DFT results

rVV10 run on Hf2NbSe2Te4 (P3m1), +1% uniaxial strain along [11-20] finished: volume = 28.3 Å³/atom
rigid-ion Morse (force field) run on orthorhombic silica (Pnma) finished: volume = 9.3 Å³/atom; vs expt.: SiO2 (P3221): volume 12.57 Å³/atom (diffraction)
HISS run on WZnAl2 (I-4m2) finished: volume = 14.4 Å³/atom
MS-B86bl run on Sn2O (P-3m1) finished: volume = 19.2 Å³/atom
DFT (LDA) run on trigonal RuTa3N4 (P-3m1) finished: volume = 10.2 Å³/atom
DFT-r2SCAN run on tetragonal InCd2KSe4 (I-42m), +1% biaxial strain in the (001) plane finished: volume = 30.6 Å³/atom
SevenNet-l3i5 (machine-learned potential) run on monoclinic LaBaF5 (C2/c) finished: volume = 17.1 Å³/atom
PET-OMat-S (machine-learned potential) run on PtAuZn (I4mm) finished: volume = 15.8 Å³/atom
MACE-MPA-0 (machine-learned potential) run on monoclinic ZnAg2SiSe2S2 (C2) finished: volume = 23.1 Å³/atom
SOGGA11 run on monoclinic VWNb2C4 (Cm) finished: volume = 10.8 Å³/atom
PBEsol+D3(BJ) run on tetragonal BiAgF4 (P4/mmm) finished: volume = 14.9 Å³/atom
PET-OMAD-S (machine-learned potential) run on orthorhombic Mo2AsP (Pmc21) finished: volume = 15.0 Å³/atom
DFT-r2SCAN run on tetragonal HfSi3C4 (P-4m2) finished: volume = 11.6 Å³/atom
DFT-HSE06 run on tetragonal ZnAgCuSiTe4 (I-4) finished: volume = 28.5 Å³/atom
PET-OMat-S (machine-learned potential) run on GeSiCSn (R3m) finished: volume = 19.0 Å³/atom
DFT-r2SCAN run on beta-zirconium molybdate, -1.5% uniaxial strain along [001] finished: volume = 13.0 Å³/atom; vs expt.: unstrained ZrMo2O8 (C2/c): volume 13.00 Å³/atom (diffraction)